Calculated properties

Crystal	Space group	Functional	V/N [Å^3/atom]	experiment
NiAs-type CrTe	-	PET-OMat-S (machine-learned potential)	23.3	volume = 21.31 Å³/atom (diffraction)
cubic Sr	Fm-3m	LDA	45.8	volume = 56.32 Å³/atom (diffraction)
MgCdO2	P4/mmm	PBE+D3(BJ)	11.8	-
tetragonal La2Si3N4O3	P-421m	MACE-MPA-0+D3(BJ) (machine-learned potential)	12.8	-
tetragonal Cs2SnCl6	I4/mmm	GGA-PBEsol	30.9	Cs2SnCl6 (Fm-3m): volume = 30.77 Å³/atom (diffraction)
AlIn2GaO6	R3	GGA-PBE	11.0	-
cubic MgCuSn	F-43m	PET-OMAD-S (machine-learned potential)	19.4	volume = 20.09 Å³/atom (diffraction)
trigonal BeZn2S2Se	P3m1	PET-OMat-S (machine-learned potential)	19.4	-
Al2MgO4 spinel	-	rigid-ion Morse (force field)	9.4	volume = 9.42 Å³/atom (diffraction)
LuNi2Ge2	I4/mmm	r²SCAN	15.4	-
tetragonal Ga3SbS4	I4/mmm	MACE-MPA-0 (machine-learned potential)	21.1	-
monoclinic ordered InSe0.75S0.25	Cm	PBE+D3(BJ)	28.3	-
monoclinic Sb2GaAl2As5	Cm	PET-MAD-S 1.6 (machine-learned potential)	25.7	-
orthorhombic PdPtGe2	Pmc21	GGA-PBEsol	16.0	-
orthorhombic NbO2	Fddd	LDA	11.4	NbO2 (I41/a): volume = 11.72 Å³/atom (diffraction)
orthorhombic ordered Sn0.25Si0.25Ge0.5	Pmm2	GGA-PBE	25.9	-
tetragonal Zr3WO8	P-4m2	LDA	10.4	-
orthorhombic Ti	Cmcm	GGA-PBEsol	16.6	Ti (P63/mmc): volume = 17.66 Å³/atom (diffraction)
α-Ga2O3	R-3c	r²SCAN	9.6	Ga2O3 (C2/m): volume = 10.44 Å³/atom (273 K, diffraction)
laffittite (AgHgAsS3)	-	r²SCAN	22.7	volume = 21.86 Å³/atom (diffraction)
1T-HfS2	-	PET-OMat-S+D3(BJ) (machine-learned potential)	21.5	-
tetragonal ordered CuBr0.5Cl0.5	P-4m2	PET-OMAD-S+D3(BJ) (machine-learned potential)	19.4	-
BaPd2BiAs	P4mm	GGA-PBEsol	24.1	-
monoclinic Au3CuSn4	C2/m	GGA-PBEsol	21.5	-